Computed values

Calculations on anti-Ruddlesden-Popper Sr4P2O (I4/mmm) (+3% biaxial strain in the (001) plane) with PBE+D3 yield a hole effective mass m$_h$* harmonically averaged over directions of 0.487 m_e, a strain energy E$_s$ of 15.99 meV atom⁻¹ and an average in-plane stress (tensile positive) of 3.024 GPa.
Calculations on V$_2$MnSi (#225) with DFT-PBE (remark: doubtful) yield a cell volume per atom of 12.7 Å³/atom.
With DFT-PBEsol, we obtain for NaLi$_2$F$_3$ (#71) (under 1.5 GPa) (remark: without LO-TO splitting) a highest Γ-point phonon frequency of 443 cm⁻¹.
Experiment gives WSe2 (P63/mmc) a smallest direct gap of 1.62 eV (300 K, piezoreflectance). With r2SCANh, we obtain for 2H-WSe$_2$ a computed minimum direct energy gap of 2.026 eV.